{"formula": "MgSnSe2", "sg": "Pmn21", "xc": "HSE06@PBE", "remark": "doubtful: the cell's symmetry or starting geometry may have kept it from a lower structure", "theoretical energy gap [eV]": 1.22}
{"formula": "HfTi3Si2Ge2", "sg": "Pm", "case": "-2.4% uniaxial strain along [100]", "xc": "PET-OMAD-S (machine-learned potential)", "mean atomic volume [Å^3/atom]": 15.4}
{"formula": "TaW3Se8", "sg": "Pmm2", "case": "+3% biaxial strain in the (010) plane", "xc": "PBE+D3(BJ)", "first-shell Se bond distance (max.) [Å]": 2.601, "ε_zz (z normal to the (010) plane) [%]": -0.949}
{"formula": "pyrargyrite (silver thioantimonite)", "case": "at 2 GPa", "xc": "r²SCAN", "mean atomic volume [Å^3/atom]": 21.5, "measured": "Ag3SbS3 (R3c) at ambient pressure: volume 21.91 Å³/atom (diffraction)"}